Computed values

Within r2SCAN meta-GGA, rhombohedral CuGePSe [R3m] (remark: without LO-TO splitting) is found to have a highest zone-center phonon of 383 cm-1.
orthorhombic BrHTl [Immm] was studied in r2SCAN meta-GGA (remark: without LO-TO splitting), where its highest zone-center phonon equals 4376 cm-1.
Ta2Pb [I4/mmm] was studied in MACE-MPA-0 (machine-learned potential) (remark: without LO-TO splitting), where its highest zone-center phonon equals 133 cm-1.
Within EAM (force field), Ag3Pd [Pm-3m] (on the lattice of Ag3Cu) (remark: without LO-TO splitting) is found to have a highest zone-center phonon of 194 cm-1.
Within SG4, tetragonal BaF₄Pb [P4/mmm] (remark: without LO-TO splitting) is found to have a highest zone-center phonon of 321 cm-1.
tetragonal ordered Sc₀.₅In₀.₅N [I4₁/amd] was studied in GGA-PBEsol (remark: without LO-TO splitting), where its highest zone-center phonon equals 506 cm-1.
Within r2SCAN meta-GGA, orthorhombic ordered Hf₀.₂Zr₀.₈ [Immm] (remark: doubtful: the cells may differ in a second way, such as a distortion that only some of them made, so their differences needn't come from the stated change; without LO-TO splitting) is found to have a highest zone-center phonon of 167 cm-1.
Within r2SCAN meta-GGA, trigonal CTa₂ [P3̄1m] (remark: without LO-TO splitting) is found to have a highest zone-center phonon of 682 cm-1.
rhombohedral Al₃Bi₂GaP₂ [R3m] (-1.5% isotropic strain within the (0001) plane) was studied in GGA-PBEsol (remark: without LO-TO splitting), where its highest zone-center phonon equals 416 cm-1.
Within GAM, tetragonal AsGe (remark: without LO-TO splitting) is found to have a highest zone-center phonon of 223 cm-1. As measured, AsGe (C2/m) has a highest zone-centre phonon of 308 cm⁻¹ (single crystal, polarized Raman).
Within GGA-PBEsol, tetragonal MoNi₂Si₂ [P4/mbm] (remark: without LO-TO splitting) is found to have a highest zone-center phonon of 442 cm-1.
rhombohedral F₆PdSi [R3̄m] was studied in PET-MAD-S 1.6 (machine-learned potential) (remark: without LO-TO splitting), where its highest zone-center phonon equals 756 cm-1.
tetragonal In₂N₄ScY [I4/mmm] (P = 16 GPa) was studied in GGA-PBEsol (remark: without LO-TO splitting), where its highest zone-center phonon equals 543 cm-1.
Within MACE-MPA-0 (machine-learned potential), hexagonal CrNi₅ [P6̄2m] (remark: without LO-TO splitting) is found to have a highest zone-center phonon of 280 cm-1.
Within GGA-PBEsol, monoclinic MgO₅SiSn [Cc] (remark: without LO-TO splitting) is found to have a highest zone-center phonon of 955 cm-1.
Within GGA-PBEsol, orthorhombic NbW [Cmmm] (remark: without LO-TO splitting) is found to have a highest zone-center phonon of 236 cm-1.
Nb2CuSn [P4/mmm] was studied in HSE12s (remark: without LO-TO splitting), where its highest zone-center phonon equals 255 cm-1.
Within GGA-PBEsol, rhombohedral LaO₆Sr₂Ta [R3̄] (remark: without LO-TO splitting) is found to have a highest zone-center phonon of 765 cm-1.
Within GGA-PBEsol, trigonal Al₂In₄P₃Sb₃ [P3m1] (-0.8% axial strain in the [112̄0] direction) (remark: without LO-TO splitting) is found to have a highest zone-center phonon of 420 cm-1.
Within DFT-LDA, tetragonal Cl [I4/m] (remark: without LO-TO splitting) is found to have a highest zone-center phonon of 373 cm-1. When Cl (Cmce) is measured, the highest zone-centre phonon is 539 cm⁻¹ (Raman spectroscopy).
Within GGA-PBEsol, La2Co2I [P-6m2] (remark: without LO-TO splitting) is found to have a highest zone-center phonon of 266 cm-1.
orthorhombic BaMg₂S₂Se [Immm] (-1.5% axial strain in the [001] direction) was studied in r2SCAN meta-GGA (remark: without LO-TO splitting), where its highest zone-center phonon equals 314 cm-1.
Within r2SCAN meta-GGA, MgSc3Ag2 [P4/mmm] (on the lattice of MgSc3Pd2) (remark: without LO-TO splitting) is found to have a highest zone-center phonon of 296 cm-1.
Within PET-OMat-S (machine-learned potential), Fe5Ga [C2/m] (+2.4% uniaxial strain along [010], other dimensions held) (remark: without LO-TO splitting) is found to have a highest zone-center phonon of 304 cm-1.
BaMgTl2Cl6 [R-3] was studied in MACE-MPA-0 (machine-learned potential) (remark: without LO-TO splitting), where its highest zone-center phonon equals 225 cm-1.
Within r2SCAN meta-GGA, cubic HfInNiRh [F4̄3m] (remark: without LO-TO splitting) is found to have a highest zone-center phonon of 180 cm-1.
trigonal KS₂Sc [P3̄m1] was studied in HISS (remark: without LO-TO splitting), where its highest zone-center phonon equals 361 cm-1.
cubic MoPdTiZr [F4̄3m] was studied in GGA-PBEsol (remark: without LO-TO splitting), where its highest zone-center phonon equals 235 cm-1.
Within GGA-PBEsol, tetragonal AgAl₃As₂Te₂ [P4̄m2] (-1.6% isotropic strain within the (100) plane) (remark: without LO-TO splitting) is found to have a highest zone-center phonon of 373 cm-1.
Within GGA-PBEsol, triclinic CrMoTa₄Ti₄ [P1̄] (remark: without LO-TO splitting) is found to have a highest zone-center phonon of 251 cm-1.
hexagonal BaPPd [P6̄m2] was studied in PET-OMat-S (machine-learned potential) (remark: without LO-TO splitting), where its highest zone-center phonon equals 258 cm-1.
Zr3Sc3Ru2Pd4 [I4/mmm] (+1.6% biaxial strain in the (110) plane) was studied in SevenNet-l3i5 (machine-learned potential) (remark: without LO-TO splitting), where its highest zone-center phonon equals 230 cm-1.